DFT results

We ran DFT-PBEsol on the lead tin titanium oxide Pb₂SnTi₃O₉ (P4/mmm) and found that its hole mass (harmonic mean over directions) is 0.421 m_e.
We ran HISS on monoclinic tungsten(VI) oxide (P2₁/c) (remark: doubtful) and found that its hole mass (harmonic mean over directions) is 1.548 m_e.
When InAl7As7P (Cm) (+3% biaxial strain in the (100) plane) is calculated with DFT (r2SCAN), the longest distance from P to its first shell of neighbours is 2.565 Å and the strain normal to the (100) plane is -1.414 %.
We ran DFT-PBEsol on the yttrium indium gallium nitride YIn₂Ga₂N₅ (Immm) and found that its volume is 11.7 Å³/atom.
When Hg₃SeTe₂ (Cc) is calculated with PET-MAD-S 1.6 (machine-learned potential), the volume is 33.5 Å³/atom.
We ran rev-vdW-DF2 on demicheleite-(Br) (BiSBr) (Pnma) (+2.4% biaxial strain in the (010) plane) and found that its mean electron mass is 0.38 m_e.
When NbV5 (P-3m1) (-1% uniaxial strain along [0001]) is calculated with WC, the density of states within about 0.2 eV of the Fermi level is 1.627 states/eV per atom.
In experiments on NbIr (P4/mmm), the volume is 15.65 Å³/atom (diffraction). When CuAu-type NbIr is calculated with vdW-DF3-opt2, the volume is 15.8 Å³/atom.